DFT results

Compound	Symmetry	Method	Remark	Total magnetic moment per atom [μ_B/atom]	measured
CsCl-type LuPd	Pm-3m	OFR2	-	0.00	-
tetragonal potassium superoxide	I4/mmm	vdW-DF-cx	-	0.33	-
CdI2-type manganese(II) iodide	-	BEEF-vdW	in its own antiferromagnetic order	0.00	-
A15 V3Ge	Pm-3n	BLYP	-	0.00	-
CuB2O4	I-42d	r²SCAN0	-	0.10	-
monoclinic Tl2CeP2S7	P2_1/c	PBEsol	in its own antiferromagnetic order	0.00	-
hexagonal EuAuSb	P6_3/mmc	AM05	-	2.33	saturation moment per atom = 2.273 μB (single crystal, in a saturating field, in the basal plane, Isothermal magnetization at 2 K)
YbVO4	I41/amd	RPBE	-	0.17	-
1T-titanium ditelluride	-	rVV10	-	0.00	-
Mo5Ge3	P63/mcm	SCAN	-	0.07	-
Cr5B3	I4/mcm	rev-vdW-DF2	-	0.00	-
cubic molybdenum antimonide	Im-3m	B3LYP	-	0.00	-
ilmenite iron(II) titanate	R-3	RPBE	-	0.80	-
cubic FeV2O4	-	PBE+D3	D3 may have made this false	0.00	saturation moment per atom = 0.151 μB (spinel, 4 K)
filled skutterudite CaFe4Sb12	-	HSE06+D3	in its own antiferromagnetic order	0.00	-
orthorhombic Ba2GdInTe5	Cmc2_1	optB86b-vdW	-	0.78	-
rock-salt cobalt(II) oxide	-	revTPSS	in its own antiferromagnetic order	0.00	-
cubic perovskite barium iridate	-	BEEF-vdW	-	0.00	BaIrO3 (9R, C2/m): saturation moment per atom = 0.006 μB (single crystal, weak ferromagnetism, approximate, below Tc)
Heusler Co2TiSn	Fm-3m	rev-vdW-DF2	-	0.50	saturation moment per atom = 0.5275 μB
rhombohedral CuSiO3·H2O	R-3	r²SCANh	in its own antiferromagnetic order	0.00	-
hexagonal manganese arsenide	-	PBEsol	in its own antiferromagnetic order	0.00	saturation moment per atom = 1.7 μB (hexagonal NiAs-type, single crystal, 0 K, magnetization)
lawrencite (ferrous chloride)	R-3m	optB88-vdW	in its own antiferromagnetic order	0.00	saturation moment per atom = 1.467 μB (single crystal, in a saturating field, 4.2 K, saturation magnetisation above the metamagnetic transition)
schafarzikite (FeSb2O4)	-	B3LYP	in its own antiferromagnetic order	0.00	-
orthorhombic EuGa2Se4	Fddd	HSE06+D3	-	0.00	-